Calculated properties

With EAM (force field), we obtain for Ti2PtAl5 (Cmmm) a wavenumber of the lowest-lying optical phonon at the Brillouin zone centre (negative if imaginary) of 72.02 cm⁻¹.

With MACE-MPA-0+D3(BJ) (machine-learned potential), we obtain for Sn3SSe5 (R3) (+3.6% shear strain between [1-100] and [11-20]) (remark: without LO-TO splitting) a top zone-centre optical mode of 272 cm⁻¹.

With DFT-r2SCAN, we obtain for MgGa2HfO6 (R3) (+2.4% uniaxial strain along [11-20]) a V/N of 11 A^3/atom.

With SevenNet-0 (machine-learned potential), we obtain for Al2 Ge2 Y1 (P-3m1) a wavenumber of the lowest-lying optical phonon at the Brillouin zone centre (negative if imaginary) of 61.68 cm⁻¹.

With DFT-r2SCAN, we obtain for Na1 O1 (P-62m) a wavenumber of the lowest-lying optical phonon at the Brillouin zone centre (negative if imaginary) of 162.8 cm⁻¹, an isotropic average of the lattice thermal conductivity tensor at 300 K of 4.878 W/m-K, an in-plane (⊥ c) lattice thermal conductivity at 300 K of 4.910 W/m-K, a κ_L along the c axis at 300 K of 4.815 W/m-K and an isotropic average of the lattice thermal conductivity tensor at 300 K in the absence of isotopic disorder of 4.879 W/m-K.

With DFT-r2SCAN, we obtain for Sc3Pd2Ag (P4/mmm) a crystallographic density D_x of 6.795 g/cm^3, an average nearest-neighbor distance of 2.868 angstrom, an a-axis length of 3.325 angstrom, a unit-cell parameter c of 10.07 angstrom and a mean distance between the silver site and the 8 closest atoms of 2.963 angstrom.

With DFT-r2SCAN, we obtain for Cu1 Pd2 Sc1 (P4/mmm) a wavenumber of the lowest-lying optical phonon at the Brillouin zone centre (negative if imaginary) of 138.2 cm⁻¹, a ρ_ph(300 K) in the ab plane of 19.53 uOhm cm, a ρ_c (phonon-limited, 300 K) of 13.57 uOhm cm, a λ_ep of 0.119 and a mean free path l_e of conduction electrons at 300 K of 41.28 nm.

With DFT-r2SCAN, we obtain for Heusler MnFe2Si (-1.6% biaxial strain in the (110) plane) a V/N of 10 A^3/atom. In the lab, unstrained MnFe2Si (Fm-3m) shows a volume of 10.92 Å³/atom (diffraction).

Calculations on Li1 Lu1 Te2 (R-3m) with r²SCAN-L yield a hole effective mass (harmonic mean over directions) of 0.407 m_0.

With DFT-r2SCAN, we obtain for Li2LaO6I (R-3) (at 8 GPa) an ε_s of 14.

With DFT-r2SCAN, we obtain for Ga2 Po1 S4 (I4/m) (+1.2% biaxial strain in the (001) plane) an elastic strain energy of 0.821 meV per atom and an avg. in-plane stress (+ = tension) of 0.428 GPa.

With DFT-r2SCAN, we obtain for Al3 Mn1 Ti1 Zr2 (P6mm) (remark: doubtful) a density of states within about 0.4 eV of the Fermi energy of 0.549 states/eV per atom, a spin polarization near E_F of 25.26 %, a highest Γ-point phonon frequency of the simulation cell of 463.0 cm⁻¹ and a maximum site-projected spin moment of 3.486 Bohr magnetons.

Calculations on Co2 Cu2 In2 Ti1 Zr1 (P-4m2) with DFT-r2SCAN yield a V/N of 15 A^3/atom.

With DFT-r2SCAN, we obtain for ScGaAl2N4 (R3m) (+2.25% biaxial strain in the (0001) plane) a calculated E_g^dir of 2.988 eV.

With DFT-PBEsol, we obtain for Ge5 Pb2 Sn1 (Cmm2) (remark: without LO-TO splitting) a top zone-centre optical mode of 227 cm⁻¹.

Calculations on Cs1 Li1 Rb1 Sb1 (P21/m) with DFT-r2SCAN yield an ε_s of 11.